{"formula": "SrIr₂As₂", "sg": "P3₂21", "xc": "HSE06 hybrid DFT", "calculated least direct gap [eV]": 0.56, "calculated band gap with spin-orbit coupling [eV]": 0.40}
{"formula": "Mo₄AgB₄Sb", "sg": "P222₁", "xc": "r2SCAN meta-GGA", "volume [Å³/atom]": 12.9}
{"formula": "Lu2Ge2O7", "sg": "P41212", "xc": "r2SCAN meta-GGA", "bulk modulus [GPa]": 157}
{"formula": "Lu₃ThV₄O₁₂", "sg": "Pm", "xc": "r2SCAN meta-GGA", "largest atomic moment [μB]": 1.72, "magnetisation [T]": 0.00, "size of the spin polarisation at Fermi level [%]": 0.00, "lead of parallel spins over the best other order [meV per magnetic atom]": -12}
{"formula": "PdGe₂", "sg": "Pa-3", "case": "(111) surface", "xc": "r2SCAN+rVV10", "work function [eV]": 4.71}
{"formula": "Li₂ZnSiSe₄", "sg": "I-42m", "xc": "r2SCAN+rVV10", "bulk modulus [GPa]": 44}
{"formula": "NaInTe₂", "sg": "R-3m", "xc": "r2SCAN+rVV10", "density [g/cm³]": 5.49, "energy above competing phases [meV/atom]": 33, "cohesive energy [eV/atom]": 2.89}
{"formula": "Ni₄VO₈", "sg": "R3m", "xc": "r2SCAN meta-GGA", "calculated band gap [eV]": 0.48}
{"formula": "Al₂W₃N₆", "sg": "Cmcm", "case": "(011) surface", "xc": "r2SCAN meta-GGA", "surface energy [J/m2]": 2.42}
{"formula": "ordered Zr₀.₇₅Ti₀.₂₅C", "sg": "C2/m", "xc": "r2SCAN meta-GGA", "bulk modulus [GPa]": 233}
{"formula": "SrRhAs", "sg": "P213", "xc": "HSE06 hybrid DFT", "calculated band gap [eV]": 0.00}
{"formula": "TaAl12", "sg": "P63/m", "xc": "DFT (PBEsol)", "net moment [μB/atom]": 0.00}
{"formula": "Li₂PdAu", "sg": "Fm-3m", "xc": "r2SCAN meta-GGA", "shear modulus [GPa]": 21, "Young's modulus [GPa]": 57}
{"formula": "orthorhombic MnAl₆", "xc": "r2SCAN meta-GGA", "bulk modulus [GPa]": 91}
{"formula": "GdBi16InAs6Te18", "sg": "P1", "xc": "r2SCAN+rVV10", "density [g/cm³]": 7.54, "energy above competing phases [meV/atom]": 87, "cohesive energy [eV/atom]": 2.86}
{"formula": "GdLu₂Al₅O₁₂", "sg": "I-42d", "xc": "HSE06 hybrid DFT", "calculated band gap [eV]": 6.25}
{"formula": "aluminum arsenite", "sg": "P6₃22", "xc": "r2SCAN+rVV10", "density [g/cm³]": 4.04, "energy above competing phases [meV/atom]": 0, "cohesive energy [eV/atom]": 5.41}
{"formula": "Ag2MoO4", "sg": "Fd-3m", "xc": "r2SCAN+rVV10", "bulk modulus [GPa]": 92}
{"formula": "Cu₃ZnInSnO₆", "sg": "C2", "xc": "HSE06 hybrid DFT", "volume [Å³/atom]": 12.9}
{"formula": "TiNi2Pt", "sg": "Cmcm", "xc": "r2SCAN meta-GGA", "net moment [μB/atom]": 0.00}
{"formula": "HgCdSeS", "sg": "R3m", "xc": "r2SCAN+rVV10", "energy of formation [eV/atom]": -0.48}
{"formula": "Ti14Nb5O4N17", "sg": "P-1", "case": "(3-12) surface", "xc": "r2SCAN meta-GGA", "work function [eV]": 2.87}
{"formula": "MgFe2O4", "sg": "Cmcm", "xc": "r2SCAN meta-GGA", "volume [Å³/atom]": 9.7, "measured": "MgFe2O4 (P4122): volume 9.98 Å³/atom (diffraction)"}
{"formula": "magnesium sulfate", "sg": "R-3c", "xc": "r2SCAN meta-GGA", "net moment [μB/atom]": 0.00}